Calculated properties

tetragonal B2CNi2Y (space group I4/mmm, No. 139)
functional: vdW-DF3-opt2
elastic constant C33: 275 GPa
elastic constant C44: 62.8 GPa
elastic constant C66: 131 GPa
expt.: C33 = 256.1 GPa (77 K, ultrasonic phase method), C44 = 64.3 GPa (77 K, ultrasonic phase method), C66 = 140 GPa (77 K, ultrasonic phase method)

C16 NiZr2
functional: r2SCAN+D3
elastic constant C33: 167 GPa
elastic constant C44: 26.0 GPa
elastic constant C66: 4.4 GPa
expt.: C33 = 144.8 GPa (single crystal, 293 K), C44 = 23.99 GPa (single crystal, 293 K), C66 = 9.66 GPa (single crystal, 293 K)

TlCl (space group Pm-3m)
functional: revPBE
elastic constant C33: 33.9 GPa
elastic constant C44: 2.0 GPa
elastic constant C66: 2.0 GPa
expt.: C44 = 7.84 GPa (cubic, single crystal, 298 K)

BIBO (B3BiO6)
functional: HSE06+D3
elastic constant C33: 140 GPa
elastic constant C44: 18.1 GPa
elastic constant C66: 77.9 GPa

rhombohedral Bi (space group R-3m, No. 166)
functional: RPBE
elastic constant C33: 15.3 GPa
elastic constant C44: 5.5 GPa
elastic constant C66: 18.4 GPa
expt.: C33 = 38.2 GPa (single crystal, 298 K, adiabatic), C44 = 11.3 GPa (single crystal, 293 K, ultrasonic), C66 = 17.65 GPa (trigonal, single crystal)

CCr2Ge MAX phase
functional: rVV10
elastic constant C33: 315 GPa
elastic constant C44: 91.9 GPa
elastic constant C66: 71.8 GPa

ErVO4 (space group I41/amd)
functional: AM05
elastic constant C33: 321 GPa
elastic constant C44: 47.4 GPa
elastic constant C66: 21.2 GPa
expt.: C33 = 313 GPa (Brillouin scattering), C44 = 50.1 GPa (Brillouin scattering), C66 = 17.7 GPa (Brillouin scattering)

filled skutterudite LaP12Ru4
functional: BLYP
elastic constant C33: 249 GPa
elastic constant C44: 95.2 GPa
elastic constant C66: 95.2 GPa

half-Heusler CoSbTi (space group F-43m, No. 216)
functional: BLYP
elastic constant C33: 224 GPa
elastic constant C44: 58.3 GPa
elastic constant C66: 58.3 GPa

rocksalt TeYb
functional: vdW-DF2
elastic constant C33: 83.0 GPa
elastic constant C44: 18.8 GPa
elastic constant C66: 18.8 GPa

cubic AlFe (space group Pm-3m, No. 221)
functional: BLYP
elastic constant C33: 230 GPa
elastic constant C44: 115 GPa
elastic constant C66: 115 GPa

euclase (AlBeHO5Si)
functional: r2SCANh
elastic constant C33: 332 GPa
elastic constant C44: 111 GPa
elastic constant C66: 84.5 GPa

chalcopyrite CdGeAs2 (space group I-42d)
functional: HSE06+D3
elastic constant C33: 90.1 GPa
elastic constant C44: 45.3 GPa
elastic constant C66: 43.6 GPa
expt.: C33 = 83.4 GPa (chalcopyrite, single crystal, 290 K, ultrasonic wave velocity), C44 = 43.2 GPa (single crystal), C66 = 42.3 GPa (single crystal)

NaTl-type InLi
functional: vdW-DF-cx
elastic constant C33: 40.6 GPa
elastic constant C44: 30.4 GPa
elastic constant C66: 30.4 GPa
expt.: C44 = 26.66 GPa (single crystal, 293 K, ultrasonic)

LaPO4 (space group P21/c)
functional: MS2
elastic constant C33: 174 GPa
elastic constant C44: 44.1 GPa
elastic constant C66: 45.6 GPa

tetragonal GdO4V (space group I41/amd, No. 141)
functional: RPBE
elastic constant C33: 264 GPa
elastic constant C44: 40.0 GPa
elastic constant C66: 15.9 GPa

hexagonal WC (space group P-6m2)
functional: HSEsol
elastic constant C33: 1094 GPa
elastic constant C44: 356 GPa
elastic constant C66: 270 GPa
expt.: C33 = 972 GPa (single crystal, ultrasonic pulse-echo), C44 = 328 GPa (single crystal)

tetragonal F4GdLi (space group I41/a, No. 88)
functional: rev-vdW-DF2
elastic constant C33: 151 GPa
elastic constant C44: 36.2 GPa
elastic constant C66: 24.2 GPa

alpha-As2Te3 (space group C2/m)
functional: AM05
elastic constant C33: 39.7 GPa
elastic constant C44: 38.1 GPa
elastic constant C66: 9.7 GPa

perovskite F3KNi (space group Pm-3m, No. 221)
functional: rVV10
elastic constant C33: 159 GPa
elastic constant C44: 33.5 GPa
elastic constant C66: 33.5 GPa

chalcopyrite ZnSnAs2 (space group I-42d)
functional: PBEsol
elastic constant C33: 90.9 GPa
elastic constant C44: 42.9 GPa
elastic constant C66: 43.0 GPa

o-C3Fe7 (space group Pnma, No. 62)
functional: PBE
elastic constant C33: 418 GPa
elastic constant C44: 113 GPa
elastic constant C66: 58.8 GPa

wolframite InO4Ta
functional: BEEF-vdW
elastic constant C33: 278 GPa
elastic constant C44: 73.0 GPa
elastic constant C66: 59.2 GPa

cubic MnO4V2
functional: PBE+U
elastic constant C33: 212 GPa
elastic constant C44: 72.3 GPa
elastic constant C66: 42.8 GPa

alpha-B6O
functional: HSEsol
elastic constant C33: 492 GPa
elastic constant C44: 190 GPa
elastic constant C66: 248 GPa

monoclinic ZrO2 (space group P21/c)
functional: PBE
elastic constant C33: 264 GPa
elastic constant C44: 72.5 GPa
elastic constant C66: 115 GPa

Cd2SiO4 (space group Fddd)
functional: HSE06+D3
elastic constant C33: 303 GPa
elastic constant C44: 24.6 GPa
elastic constant C66: 43.7 GPa

AlO3Sc perovskite
functional: PBE+D3
elastic constant C33: 386 GPa
elastic constant C44: 119 GPa
elastic constant C66: 156 GPa

C15 Cr2Nb
functional: BEEF-vdW
elastic constant C33: 296 GPa
elastic constant C44: 68.9 GPa
elastic constant C66: 68.9 GPa

hcp Tc
functional: r2SCANh
elastic constant C33: 614 GPa
elastic constant C44: 102 GPa
elastic constant C66: 136 GPa

sursassite (Al3H3Mn2O14Si3)
functional: PBE+D3
remark: D3 may have made this false
elastic constant C33: 268 GPa
elastic constant C44: 59.8 GPa
elastic constant C66: 86.4 GPa

zincblende ClCu (space group F-43m, No. 216)
functional: vdW-DF2
elastic constant C33: 45.8 GPa
elastic constant C44: 11.1 GPa
elastic constant C66: 11.1 GPa
expt.: C44 = 13.6 GPa (cubic, single crystal, 298 K)